Computed values

Within PET-OMat-S (machine-learned potential), Ge1 Si1 Ta1 Ti1 (space group Pmm2) (uniaxial [010] strain of -1%) is found to have an average volume per atom of 16.1 Å3/atom. Zn2SeTe (space group Pmn21) (Pm order with 50% unlike pairs) was studied in PET-OMat-S (machine-learned potential), where its average volume per atom equals 26.5 Å3/atom. Within PBE+D3(BJ), Mg2SnSe3 (space group Immm) is found to have an average volume per atom of 23.0 Å3/atom. Within PBE+D3(BJ), Al2 N1 P1 (space group P$\bar{6}$m2) (4 GPa) is found to have an average volume per atom of 15.1 Å3/atom. Mn1 Pd1 (space group P4/mmm) was studied in DFT-PBEsol (remark: doubtful: the run may have ended in a false, metastable or unconverged electronic or spin state), where its average volume per atom equals 13.9 Å3/atom. In experiments on it, the volume is 14.84 Å³/atom (diffraction). Li4CS6O (space group P31m) was studied in PBE+D3, where its average volume per atom equals 15.4 Å3/atom. Ge2 Mg1 N4 Sn1 (space group Cm) (10 GPa) was studied in PET-MAD-S 1.6 (machine-learned potential), where its average volume per atom equals 12.3 Å3/atom. Ca1 Cd1 F4 (space group R$\bar{3}$m) ((10$\bar{1}$0) in-plane biaxial strain of +2.25%) was studied in DFT-PBE, where its average volume per atom equals 14.2 Å3/atom. Co1 In1 Ni1 (space group P6$_3$/mmc) (4 GPa) was studied in DFT-PBE, where its average volume per atom equals 13.7 Å3/atom. Within PET-OMAD-S (machine-learned potential), Cd1 Hg1 S1 Te1 (space group R3m) ((10$\bar{1}$0) in-plane biaxial strain of +1.5%) is found to have an average volume per atom of 29.9 Å3/atom. Within SevenNet-0 (machine-learned potential), alpha-germanium is found to have an average volume per atom of 23.8 Å3/atom. As measured, Ge (Fd-3m) has a volume of 22.64 Å³/atom (298 K, diffraction). Cu1 Fe1 (space group P$\bar{6}$m2) ((10$\bar{1}$0) in-plane biaxial strain of -3%) was studied in DFT-PBE, where its average volume per atom equals 11.6 Å3/atom. InBSbAs (space group P3m1) was studied in DFT-PBE, where its average volume per atom equals 23.7 Å3/atom. Within SevenNet-0 (machine-learned potential), Pt6InBi (space group P4/mmm) (+1.5% uniaxial strain along [001]) is found to have an average volume per atom of 17.5 Å3/atom. hexagonal diamond silicon was studied in DFT-r2SCAN, where its average volume per atom equals 20.1 Å3/atom. Experimentally, Si (Fd-3m) has a volume of 20.02 Å³/atom (298 K, diffraction). Within SevenNet-0+D3(BJ) (machine-learned potential), CaBaHfZrO6 (space group Pm) (+1% uniaxial strain along [100]) is found to have an average volume per atom of 14.4 Å3/atom. Within DFT-PBEsol, WMo3N4 (space group P-3m1) (+1% biaxial strain in the (0001) plane) is found to have an average volume per atom of 10.1 Å3/atom. C4 Hf3 Ti3 (space group P3m1) (4 GPa) was studied in DFT-PBEsol, where its average volume per atom equals 13.2 Å3/atom. Fe1 Li1 O4 Sn1 (space group I$\bar{4}$m2) was studied in DFT-PBE, where its average volume per atom equals 11.6 Å3/atom. MnS$_2$ (manganese disulfide) (space group Pnnm) ((001) in-plane biaxial strain of +1.5%) was studied in DFT-PBE, where its average volume per atom equals 14.5 Å3/atom. Measurements on unstrained MnS2 (Pa-3) find a volume of 18.76 Å³/atom (diffraction). Al1 In1 P2 (space group P3m1) ((11$\bar{2}$0) in-plane biaxial strain of +1%) was studied in GFN1-xTB (tight binding), where its average volume per atom equals 24.1 Å3/atom. Within PET-MAD-S 1.6 (machine-learned potential), HgTe (mercury telluride) (space group P6$_3$/mmc) is found to have an average volume per atom of 35.6 Å3/atom. In the lab, HgTe (F-43m) shows a volume of 33.70 Å³/atom (diffraction). CdMn3Te4 (space group P-3m1) (spins ferromagnetic) was studied in DFT-PBE, where its average volume per atom equals 24.7 Å3/atom. Within PET-OMat-S (machine-learned potential), Ir4GeSi3 (space group R3) is found to have an average volume per atom of 14.0 Å3/atom. Within DFT-PBE, Al2 Cu1 Ni1 Ru1 (space group I4mm) is found to have an average volume per atom of 13.1 Å3/atom. Cr1 Nb1 S2 Se2 (space group P2/m) (uniaxial [010] strain of -1.2%) was studied in rev-vdW-DF2, where its average volume per atom equals 19.4 Å3/atom. NbWSe4 (space group P-3m1) (-0.8% biaxial strain in the (0001) plane) was studied in rev-vdW-DF2, where its average volume per atom equals 21.0 Å3/atom. Within rVV10, As1 B2 N1 (space group C2/m) is found to have an average volume per atom of 11.3 Å3/atom. Within DFT-PBEsol, LaSc2FeO6 (space group R3) is found to have an average volume per atom of 12.2 Å3/atom. zinc-blende AlP (space group F-43m) was studied in LAK, where its average volume per atom equals 20.8 Å3/atom. Within rev-vdW-DF2, Ge3 Se2 Sn1 Te2 (space group Pm) ((001) in-plane biaxial strain of -0.5%) is found to have an average volume per atom of 26.8 Å3/atom. Within DFT-PBE, wurtzite gallium nitride (space group P6$_3$mc) (2.5 GPa) is found to have an average volume per atom of 11.6 Å3/atom. As measured, GaN (P63mc) at ambient pressure has a volume of 11.52 Å³/atom (diffraction).